As measured, V (Im-3m) has a volume of 13.86 Å³/atom (diffraction). V (Im-3m) was studied in r²SCAN, where its cell volume per atom equals 13 Å^3/atom.
A sheet of Sb2SeTe2 (two layers, parallel, Se over a deeper Te) was studied in PBE+D3(BJ), where its computed VBM–CBM gap equals 0.4 eV.
An isolated sheet of PtSSe (180°-twisted bilayer, S-on-Pt stacking) was studied in PBE+D3(BJ), where its computed direct band gap equals 1.140 eV.
Within PBE+D3(BJ), CdHg2Zn3S6 (No. 8) (remark: doubtful: it includes the strain energy of another functional's geometry) is found to have an enthalpy of formation of -0.6 eV/atom.